Within PET-OMat-S (machine-learned potential), rhombohedral ordered Sn0.4Si0.4Ge0.2 [R3m, No. 160] (uniaxially strained by -0.8% along [0001]) is found to have a cell volume per atom of 26.9 A^3/atom.
Within PET-OMAD-S+D3(BJ) (machine-learned potential), triclinic Co2AsPO8 [P-1, No. 2] is found to have a cell volume per atom of 9.9 A^3/atom.
Within r²SCAN, PbTiSe3 [P4mm] is found to have a cell volume per atom of 28.5 A^3/atom.
tetragonal AgGa5Te8 [P-42m, No. 111] was studied in PBEsol, where its cell volume per atom equals 30.1 A^3/atom.
Within PBEsol+D3(BJ), monoclinic Mg2BeTe3 [Cc, No. 9] is found to have a cell volume per atom of 28.1 A^3/atom.
monoclinic Rb2TiF4Cl2 [C2/m, No. 12] was studied in LDA, where its cell volume per atom equals 18.8 A^3/atom.
Within r²SCAN, KAgGeCl6 [F-43m] is found to have a cell volume per atom of 24.2 A^3/atom.
Rb2HfCl2Br4 [C2/m] was studied in PBEsol, where its cell volume per atom equals 31.8 A^3/atom.
rhombohedral Mo2Ru4CuAl [R-3m, No. 166] was studied in MACE-MPA-0 (machine-learned potential), where its cell volume per atom equals 14.1 A^3/atom.
monoclinic VSeCl [P2_1/m, No. 11] was studied in rVV10 (remark: doubtful: the run may have ended in a false, metastable or unconverged electronic or spin state), where its cell volume per atom equals 20.5 A^3/atom.
tetragonal ScAgF4 [P4/mmm, No. 123] was studied in r²SCAN, where its cell volume per atom equals 12.6 A^3/atom.
Within r²SCAN, trigonal KCaBiI6 [P312, No. 149] is found to have a cell volume per atom of 46.9 A^3/atom.
trigonal MgZn5Te6 [P3m1, No. 156] was studied in LDA, where its cell volume per atom equals 27.7 A^3/atom.
trigonal dimolybdenum nitride (Mo2N) [P-31m, No. 162] was studied in HSE06, where its cell volume per atom equals 11.9 A^3/atom. In experiments on Mo2N (I41/amd), the volume is 11.76 Å³/atom (diffraction).
Within PBEsol, tetragonal La2Ru2GeSi [P4mm, No. 99] (under 4 GPa pressure) is found to have a cell volume per atom of 20.1 A^3/atom.
Within HSE06, PbFCl-type BaFCl is found to have a cell volume per atom of 23.6 A^3/atom. As measured, it has a volume of 23.56 Å³/atom (diffraction).
Within PBEsol, Li2HgSnSeTe3 [Cm] (+1.6% uniaxial strain along [010]) is found to have a cell volume per atom of 30.3 A^3/atom.
Within MACE-MPA-0 (machine-learned potential), cubic RuNi3Si8 [Pm-3m, No. 221] ((001)-plane biaxial strain: +2.4%) is found to have a cell volume per atom of 14.1 A^3/atom.
monoclinic MgPb2I6 [C2/m, No. 12] (uniaxially strained by +1.5% along [010]) was studied in r²SCAN+D3(BJ), where its cell volume per atom equals 40.9 A^3/atom.
Within r²SCAN, Ag2SnPbBr6 [Cm] (+1% biaxial strain in the (001) plane) is found to have a cell volume per atom of 37.2 A^3/atom.
Ba2IrNiO6 [Fm-3m] (+1% biaxial strain in the (001) plane) was studied in r²SCAN+rVV10, where its cell volume per atom equals 13.0 A^3/atom.
Within PBEsol, Pt6SiGe3 [C2/m] is found to have a cell volume per atom of 15.6 A^3/atom.
Within r²SCAN, CaSnSe3 [Pnma] is found to have a cell volume per atom of 26.0 A^3/atom.
hexagonal Y2In [P6_3/mmc, No. 194] was studied in SevenNet-l3i5 (machine-learned potential), where its cell volume per atom equals 28.6 A^3/atom. In experiments on it, the volume is 28.26 Å³/atom (diffraction).